formula  space group  system  measured  theory  remark  result
rock-salt CaO  Fm-3m  +1% biaxial strain in the (001) plane  unstrained CaO (NaCl type, Fm-3m): electronic permittivity 3.28  PBEsol+D4  -  softest optical mode frequency at q = 0 (negative if unstable) 255.3 1/cm; orientationally averaged electronic relative permittivity ε_r,∞ 3.854
Co2GaAl  P4/mmm  +2% uniaxial strain along [110]  -  PBEsol  without LO-TO splitting  ω_max(Γ) 365 1/cm
AuCuSn2  Pnnm, no. 58  -  -  SCAN  doubtful: it includes the strain energy of another functional's geometry  heat of formation -0.11 eV atom⁻¹
MoReS2Se2  P-6m2  -  -  PBE+D3(BJ)  -  mass per unit volume 7.479 g/cm^3; mean nearest-neighbour distance 2.458 Å; lattice parameter a 3.260 Å; lattice parameter c 12.16 Å; average of the 6 shortest interatomic distances from the Mo site 2.525 Å
CsPbClBr2  P4/mmm, no. 123  under 1 GPa pressure  CsPbClBr2 (alloy, Pnma) at ambient pressure: band gap 2.59 eV  LDA  -  calculated E_g^dir 1.491 eV
NbW2Mo  Imm2, no. 44  applied [001]–[100] shear of +1.8%  -  PBE  -  mean nearest-neighbour distance 2.736 Å; min. W–1NN distance 2.728 Å; d_max from W to its first coordination shell 2.820 Å
YScSb4  Amm2, no. 38  under 1.5 GPa pressure  -  PBE  -  lattice parameter a 4.394 Å; length of lattice vector b 4.281 Å; lattice parameter c 16.23 Å; mass per unit volume 6.755 g/cm^3; mean nearest-neighbour distance 3.102 Å; min. Sb–1NN distance 3.067 Å
2H-WSe2  -  +2.4% biaxial strain parallel to (0001), zero out-of-plane strain  -  PBE+D3(BJ)  -  E_strained − E_unstrained 15.87 meV/atom; mean in-plane stress σ_∥ (positive = tensile) 5.163 GPa
ordered Cd0.8Zn0.2S  Imm2, no. 44  -  -  LDA  doubtful: it includes the strain energy of another functional's geometry  heat of formation -0.68 eV atom⁻¹
PbHgZnTe3  P3m1  -  -  PBE  -  heat of formation -0.24 eV atom⁻¹
CdZnSSe  Pmm2  +1.2% uniaxial strain along [010]  Cd0.5Zn0.5S0.5Se0.5 (wurtzite, P63mc): band gap 2.43 eV (film, 300 K, optical transmission)  HSE06@PBE  -  calculated band gap 1.91 eV
Fe3Co6InAl2  Immm, no. 71  (001) in-plane biaxial strain of -3.6%  -  RPBE  -  magnetic moment per atom 1.24 μB/atom